Simulation summary

HgZnTe2 [P-4m2]
functional: hybrid DFT (HSE06)
calculated min. direct gap: 0.470 eV

cubic perovskite strontium hafnium oxide
functional: DFT-PBE
calculated min. direct gap: 4.199 eV
observed: SrHfO3 (Pnma): band gap = 6.1 eV (film, spectroscopic ellipsometry)

SrPbSn₂O₆ [P4/mmm, No. 123]
functional: DFT-PBEsol
calculated min. direct gap: 2.274 eV

SiGeO₄ [Cmmm, No. 65], -2.25% biaxial strain in the (001) plane
functional: DFT-PBEsol
calculated min. direct gap: 3.372 eV

half-Heusler titanium cobalt antimonide [F4̄3m, No. 216], -3% biaxial strain in the (111) plane, other dimensions held
functional: hybrid DFT (HSE06)
calculated min. direct gap: 2.635 eV

lead(II) titanate [Amm2, No. 38], on the lattice of PbZrO3
functional: PBE0
calculated min. direct gap: 4.815 eV

Sn₄S₅Se₃ [P3m1, No. 156], +3% biaxial strain in the (0001) plane, other dimensions held
functional: HSE03
calculated min. direct gap: 1.239 eV
observed: unstrained SnS1.25Se0.75 (alloy, P-3m1): optical gap = 1.71 eV (300 K, piezoreflectance)

Rb₂PdC₂ [P3̄m1, No. 164]
functional: hybrid DFT (HSE06)
calculated min. direct gap: 2.430 eV
observed: smallest direct gap = 2.77 eV (powder, diffuse reflectance)

Y3Si6N11 [P4bm], at 3 GPa
functional: HSE06@PBE
calculated min. direct gap: 4.525 eV

stannite-type CZGeSe
functional: PBEsol+D3(BJ)+U
calculated min. direct gap: 0.352 eV
observed: Cu2ZnGeSe4 (I-4): band gap = 1.38 eV (powder, diffuse reflectance)

ScGe₂SbTe₅ [P3m1, No. 156]
functional: DFT (LDA)
calculated min. direct gap: 0.419 eV

Fe4GeSi3 [R3]
functional: optB86b-vdW
remark: doubtful: the gap is so narrow that the bands may be crossed or inverted
calculated min. direct gap: 0.149 eV